Simulation summary

According to PBEsol, AlLaPt2Ti in I-4m2 has a V/N of 19.6 A^3/atom.

At the CHGNet 0.3.0 (machine-learned potential) level, yttrium vanadate in I4_1/amd ((001) plane strained biaxially by -1.5%) shows a V/N of 13.6 A^3/atom. As measured, unstrained YVO4 (I41/amd) has a volume of 13.28 Å³/atom (diffraction).

According to PET-OMAD-S+D3(BJ) (machine-learned potential), Bi2CaMg2 in P-3m1 (under 0.5 GPa) has a V/N of 27.6 A^3/atom. Experiment gives Bi2CaMg2 (P-3m1) at ambient pressure a volume of 29.57 Å³/atom (173 K, diffraction).

According to HSE06, CdCu2PbS2Se2 in Fmm2 has a V/N of 23.8 A^3/atom.